Ca$_{2}$HgBr$_{6}$ [#12] / rev-vdW-DF2 / volume 31.4 Å³/atom
YPd [#63] / r²SCAN / volume 22.3 Å³/atom
AcPdP [#71] / r²SCAN / volume 23.0 Å³/atom
BaHF [#62] / r²SCAN / volume 18.8 Å³/atom
Sr$_{3}$P$_{6}$O$_{6}$N$_{8}$ [#147] / r²SCAN / volume 12.1 Å³/atom [expt.: volume = 12.08 Å³/atom (293 K, diffraction)]
eta-Hf$_{3}$N$_{2}$ [#166] / r²SCAN / volume 13.9 Å³/atom
ThIr [#63] / PBEsol / volume 22.7 Å³/atom
La$_{2}$PdAu [#51] / r²SCAN / volume 26.7 Å³/atom
MgSeO$_{4}$ [#88] / r²SCAN / volume 10.7 Å³/atom
TlAlO$_{2}$ [#155] / HSE06 / volume 15.0 Å³/atom [expt.: TlAlO2 (R-3m): volume = 14.90 Å³/atom (diffraction)]
NbSiAs [#129] / r2SCAN+rVV10 / volume 16.1 Å³/atom [expt.: volume = 16.04 Å³/atom (diffraction)]
LiZnVO4 [Pna21] / r²SCAN / volume 12.9 Å³/atom
CsCuSc$_{2}$O$_{4}$ [#187] / r2SCAN+rVV10 / volume 14.3 Å³/atom
WPt [#123] / PBE / volume 15.6 Å³/atom
Na8(O2)(PO4)2 [C2] / PBEsol / volume 13.6 Å³/atom
PaIr$_{3}$Be [#221] / r²SCAN / volume 15.4 Å³/atom
Sr$_{3}$SnSe$_{4}$ [#217] / r2SCAN+rVV10 / volume 29.7 Å³/atom
Ac2Pt [R-3m] / r²SCAN / volume 39.4 Å³/atom
AcIr$_{4}$B$_{4}$ [#87] / r²SCAN / volume 13.5 Å³/atom
BaCu4Se3 [P4/mmm] / r²SCAN / volume 19.4 Å³/atom
Tb3Al6C6H2 [R-3m] / r²SCAN / volume 12.4 Å³/atom
ZnTiF$_{6}$ [#148] / r2SCAN+rVV10 / volume 12.2 Å³/atom
NaNb$_{3}$O$_{3}$ [#221] / r²SCAN / volume 11.7 Å³/atom
InSn2Te4 [R-3m] / r2SCAN+rVV10 / volume 31.6 Å³/atom